Calculated properties

compound  symmetry  system  functional  remark  result  measured
Ag8Pb  I4/mmm  -  GFN1-xTB (tight binding)  -  V/N 19.3 Å³ per atom  -
Cd3MgSe4  R3m  -  DD-PBE0  -  calculated lowest direct bandgap 1.942 eV  -
Rb2SnSb2  Ibam  -  LDA  -  calculated lowest direct bandgap 0.506 eV  -
CuGa2LaPt4  C2/m  under biaxial strain of -0.75% in the (001) plane  r2SCAN  -  longest La bond length in the first coordination shell 3.115 angstrom; strain along the (001) plane normal 0.818 %  -
BeCN2  I-42d  under biaxial strain of +0.75% in the (001) plane  HSE06  -  strain along the (001) plane normal -0.389 %  -
C10H6I6N2O2  P-1  -  LDA  doubtful  electron effective mass m* 2.53 m_0  -
ZrTiGe2O8  I-4  -1.2% biaxial strain in the (001) plane  HSE06  -  unit-cell edge length a 4.712 angstrom; lattice constant c 10.55 angstrom; crystal density 5.846 g/cc; mean nearest-neighbour (NN) spacing 1.806 angstrom; minimum first-shell distance around Zr 2.074 angstrom; longest Zr bond length in the first coordination shell 2.293 angstrom  -
NaAgGa2Te4  I-42m  -  MACE-MPA-0 (machine-learned potential)  -  V/N 33.6 Å³ per atom  -
AsBa2Bi2Ca2PZn2  Cm  -  r2SCAN  doubtful: the result may have an error that comes from the set-up or the analysis  average distance from the Zn site to its first coordination shell 2.778 angstrom  -
HgLaPb  P63mc  using the EuHgPb cell parameters  HSE06  -  calculated band gap Eg 0.00 eV  -
chalcopyrite silver aluminium sulfide  -  -  PBEsol  -  calculated band gap Eg 1.83 eV  band gap 3.13 eV (single crystal, room-temperature gap)
cyclodecasulfur (sulphur)  -  -  rev-vdW-DF2  -  V/N 25.0 Å³ per atom  S (Fddd): volume 25.32 Å³/atom (diffraction)